First-principles data

Mg3Cu4Al (space group P4/mmm) by PET-OMat-S (machine-learned potential) -> formation energy from the elements -0.14 eV/atom
Rh by DFT-PBEsol -> mean density of states in a window of roughly ±0.4 eV centred on EF 1.376 states/eV per atom, polycrystalline shear modulus in the Voigt-Reuss-Hill approximation 174.4 GPa, VRH Young's modulus 437.6 GPa, C11 473.0 GPa, C12 209.4 GPa, C44 210.4 GPa; vs expt.: shear modulus = 150 GPa (298 K), Young's modulus = 386 GPa (fcc), C11 = 412.6 GPa (single crystal, 300 K), C12 = 194 GPa (single crystal), C44 = 184 GPa (fcc, 300 K)
FeRh2In (space group Fm-3m) by DFT-HSE06 (remark: without LO-TO splitting) -> highest Γ-point phonon frequency 208 cm⁻¹
SrCd2Br5Cl (space group Cm) by DFT-PBEsol -> bulk modulus B 9 GPa